Computed values

We ran r2SCANh on η-AuSn4 [Ccce] and found that its atomic volume is 25.3 A^3/atom. Experiment gives AuSn4 (Aea2) a volume of 24.84 Å³/atom (diffraction).
When BiSeI (bismuth selenoiodide) [Pnma] is calculated with MS2, the atomic volume is 33.9 A^3/atom. Experimentally, BiSeI (Pnma) has a volume of 32.34 Å³/atom (293 K, diffraction).
When rock-salt BaS [Fm-3m] is calculated with PET-OMATPES (a learned potential that was trained on r2SCAN), at its own relaxed structure and not DFT's, the atomic volume is 33.1 A^3/atom. Experiment gives it a volume of 32.58 Å³/atom (diffraction).
When double perovskite Ca2AlNbO6 is calculated with PBE+D3, the atomic volume is 11.1 A^3/atom.
We ran r2SCAN+D3 on TmPO4 [I41/amd] and found that its atomic volume is 11.4 A^3/atom. Experiment gives it a volume of 11.62 Å³/atom (diffraction).
When Rb3Ti3O(PO4)3(P2O7) [Pca21] is calculated with r2SCANh, the atomic volume is 13.8 A^3/atom.
We ran RPBE on CsLaP4O12 [P21] and found that its atomic volume is 17.6 A^3/atom. Measurements on CsLaP4O12 (P21) find a volume of 16.23 Å³/atom (293 K, diffraction).
When CoTa2O6 [P42/mnm] is calculated with revPBE+D3 (remark: D3 may have made this false), the atomic volume is 11.6 A^3/atom. In the lab, CoTa2O6 (P42/mnm) shows a volume of 11.43 Å³/atom (diffraction).
We ran AFQMC on cubic strontium fluoride (geometry: r2SCAN) (remark: in a supercell of 6 atoms, carried to the infinite crystal by the RPA) and found that its atomic volume is 16.2 A^3/atom. In the lab, it shows a volume of 16.26 Å³/atom (diffraction).
We ran rev-vdW-DF2 on hP12-tungsten diboride [P63/mmc] and found that its atomic volume is 9.2 A^3/atom. In the lab, it shows a volume of 8.91 Å³/atom (diffraction).
When NaClO3 (sodium chlorate) [P213] is calculated with PBEsol, the atomic volume is 14.2 A^3/atom. As measured, NaClO3 (P213) has a volume of 14.12 Å³/atom (diffraction).
We ran PBE+D3 on Pt2B [P63/mmc] and found that its atomic volume is 12.6 A^3/atom.
When Bi12TiO20 [I23] is calculated with rev-vdW-DF2, the atomic volume is 16.2 A^3/atom. Experimentally, it has a volume of 16.09 Å³/atom (293 K, diffraction).
We ran LAK on BSb [F-43m] and found that its atomic volume is 18.9 A^3/atom.
When EuMnO3 (europium manganite) [Pnma] is calculated with BLYP, the atomic volume is 11.8 A^3/atom. Measurements on it find a volume of 11.67 Å³/atom (diffraction).
We ran B3LYP on calcite-type ferrous carbonate and found that its atomic volume is 10.1 A^3/atom. As measured, it has a volume of 9.75 Å³/atom (diffraction).
We ran LDA on Y2Mo4O15 [P21/c] and found that its atomic volume is 15.1 A^3/atom. When Y2Mo4O15 (P21/c) is measured, the volume is 15.79 Å³/atom (293 K, diffraction).
We ran B3LYP on NaMnF3 (sodium manganese trifluoride) [Pnma] and found that its atomic volume is 13.0 A^3/atom. Measurements on it find a volume of 12.76 Å³/atom (diffraction).
We ran r2SCANh on orthorhombic perovskite samarium orthoferrite and found that its atomic volume is 11.6 A^3/atom. Experiment gives SmFeO3 (Pnma) a volume of 11.63 Å³/atom (diffraction).
We ran rev-vdW-DF2 on alpha-beryllium sulphate and found that its atomic volume is 11.6 A^3/atom. In experiments on it, the volume is 11.59 Å³/atom (diffraction).
When zinc-blende ZnSe [F-43m] is calculated with HSEsol, the atomic volume is 22.4 A^3/atom. When it is measured, the volume is 22.76 Å³/atom (diffraction).
We ran vdW-DF3-opt2 on CsOH (cesium hydroxide) [Cmc21] and found that its atomic volume is 17.9 A^3/atom.
When GdRh [Pm-3m] is calculated with vdW-DF3-opt2, the atomic volume is 20.2 A^3/atom. Measurements on it find a volume of 20.27 Å³/atom (diffraction).
When CaCl2-type CaBr2 [Pnnm] is calculated with optB86b-vdW, the atomic volume is 32.1 A^3/atom. Experimentally, it has a volume of 32.74 Å³/atom (diffraction).